Computed values

With PBEsol, we obtain for cubic CdAg2Sc (space group Fm-3m) an average volume per atom of 18 Å3/atom.
Calculations on TaMnCoAl (space group F-43m) with RPBE yield an average volume per atom of 13 Å3/atom.
Calculations on monoclinic TiZrO4 (space group P21/m) (under 6 GPa pressure) with MACE-MPA-0 (machine-learned potential) yield an average volume per atom of 11 Å3/atom.
Calculations on rhombohedral AlInS3 (space group R3c) with MACE-MPA-0 (machine-learned potential) yield an average volume per atom of 20 Å3/atom.
As measured, HAlO2 (Pmn21) has a volume of 7.05 Å³/atom (diffraction). Calculations on δ-HAlO2 (space group Pmn21) with MACE-MPA-0 (machine-learned potential) yield an average volume per atom of 7 Å3/atom.
With BLYP, we obtain for hexagonal SnNaP (space group P63mc) an average volume per atom of 28 Å3/atom.
With LDA, we obtain for tetragonal ZnCd2Pt (space group P4/mmm) (ε_[001] = -2%, uniaxial) an average volume per atom of 17 Å3/atom.
Calculations on ScInBi2O6 (space group R3) with PBE yield an average volume per atom of 15 Å3/atom.
Experiment gives SnO2 (P42/mnm) a volume of 11.91 Å³/atom (diffraction). Calculations on tetragonal rutile SnO2 with PBE+D3(BJ) yield an average volume per atom of 13 Å3/atom.
With rev-vdW-DF2, we obtain for tetragonal CuPbO2 (space group P4/nmm) an average volume per atom of 16 Å3/atom.
Calculations on tetragonal Ge2AlTaO6 (space group P4/mmm) with MACE-MPA-0 (machine-learned potential) yield an average volume per atom of 12 Å3/atom.
Measurements on TiO2 (P42/mnm) at ambient pressure find a volume of 10.41 Å³/atom (diffraction). Calculations on bronze-phase TiO2 (under 6 GPa pressure) with PET-OMat-S (machine-learned potential) yield an average volume per atom of 12 Å3/atom.